Computed values

wurtzite CuI [P63mc], (10-10) surface, 14.5 Å film; rev-vdW-DF2; computed E_gap 1.42 eV; vs experiment: bulk CuI (F-43m): band gap = 2.95 eV
ordered AlP0.6As0.4(100) surface [Imm2], 3.9 Å film; HSE06@PBE; computed E_gap 2.86 eV
Ge2S5SbSc [P3m1]; r2SCAN+rVV10; computed E_gap 0.87 eV
Ni2InBi [Pmn21], (100) surface, 4.1 Å film; r2SCAN; computed E_gap 0.00 eV
AlBN2 [Cm], (010) surface, 5.3 Å film; HSE06@PBE; computed E_gap 3.22 eV
CdTi(100) surface [P4/nmm], 10.0 Å film; r2SCAN; computed E_gap 0.00 eV
3C-silicon carbide(110) surface, 4.6 Å film, hydrogen-capped; PBEsol; computed E_gap 2.55 eV; vs experiment: bulk SiC (F-43m): band gap = 2.3 eV
AsCa3O8P [R3m]; PBE+D3(BJ); computed E_gap 4.37 eV
monoclinic NaOH [P21/m], (010) surface, 5.1 Å film; HSE06@PBE; computed E_gap 4.09 eV
hcp yttrium(11-20) surface [P63/mmc], 9.0 Å film; r2SCAN; computed E_gap 0.00 eV; vs experiment: bulk Y (α, P63/mmc): band gap = 0 eV (a metal, no gap)
L12 AlFe3(111) surface, 8.3 Å film; PBEsol; computed E_gap 0.00 eV; vs experiment: bulk AlFe3 (Fm-3m): band gap = 0 eV (metallic, no gap)
zinc-blende Si0.5Ge0.5(110) surface, 5.9 Å film, hydrogen-capped; PBE; computed E_gap 1.55 eV; vs experiment: Si0.5Ge0.5 (alloy, amorphous): optical gap = 1.43 eV (film, hydrogenated a-Si,Ge:H, about 50 at.% Ge, magnetron sputtered, Tauc plot)